Simulation summary

At the DFT-r2SCAN level, LiSbS2 (space group Pnma, No. 62) (at 3 GPa) shows a volume of 20.7 Å³/atom. At the DFT-r2SCAN level, Ba3P2O2Se6 (space group P-3m1) shows a mean electron mass of 0.41 m_e. According to DFT (LDA), Rb4AuH3 (space group Fmmm, No. 69) (with the lattice vectors of Cs4AuH3) has a theoretical band gap of 1.78 eV. According to DFT-r2SCAN, TaPd2Au (space group I4/mmm, No. 139) has a density of states within about 0.2 eV of the Fermi level of 0.596 states/eV per atom, a mean Fermi velocity of 3.588 10⁵ m/s, a shear modulus (Hill average) of 77.30 GPa, a Young's modulus (Hill average) of 207.8 GPa, an elastic constant C11 of 281.0 GPa and an elastic constant C12 of 211.4 GPa. At the PET-OMat-S (machine-learned potential) level, YCu (space group Cmcm) shows a bulk modulus of 64 GPa. In experiments on YCu (Pm-3m), the bulk modulus is 70.1 GPa (single crystal, from measured single-crystal elastic constants). At the DFT-PBEsol level, Zn2SnPbAs2Sb2 (space group C2, No. 5) shows a density of states within about 0.4 eV of the Fermi level of 0.152 states/eV per atom. According to PET-OMat-S (machine-learned potential), Ti5Pt4Au (space group P4/mmm, No. 123) has a bulk modulus of 172 GPa. According to MACE-MPA-0 (machine-learned potential), MgLuCu2 (space group Cmcm, No. 63) has a volume of 18.9 Å³/atom. According to GW (G0W0 from PBEsol), InGaAl8As4P6 (space group Pm, No. 6) (+1.5% (001) biaxial strain) has a theoretical band gap of 1.96 eV. According to PET-OMat-S (machine-learned potential), ScAg2O4 (space group I41/a, No. 88) (+2% (001) biaxial strain) has an energy relative to the unstrained cell of 6.619 meV/atom and a mean in-plane stress, positive in tension of 4.388 GPa. At the DFT-r2SCAN level, Zr4Ir2Co (space group R-3m) shows a net moment of 0.18 μB/atom. According to MACE-MPA-0 (machine-learned potential), CdCr2VO6 (space group R3, No. 146) (under uniaxial strain of +3% in the [11-20] direction) has an energy relative to the unstrained cell of 5.740 meV/atom and a uniaxial stress, positive in tension of 5.617 GPa. At the TASK level, MgSnN2 (space group Cm, No. 8) shows a mean electron mass of 0.20 m_e. At the DFT-PBEsol level, orthorhombic-I HfO2 (+1.5% shear, axes [001] and [010]) shows a mean electron mass of 1.16 m_e. At the DFT-PBEsol level, InGaZnO4 (space group R3m, No. 160) (+0.5% (10-10) biaxial strain) shows an energy relative to the unstrained cell of 0.313 meV/atom and a mean in-plane stress, positive in tension of 1.190 GPa. According to DFT-r2SCAN, Nb2CrFe3 (space group P63/mmc, No. 194) (under uniaxial strain of +2.4% in the [0001] direction) (remark: doubtful) has a net moment of 0.95 μB/atom.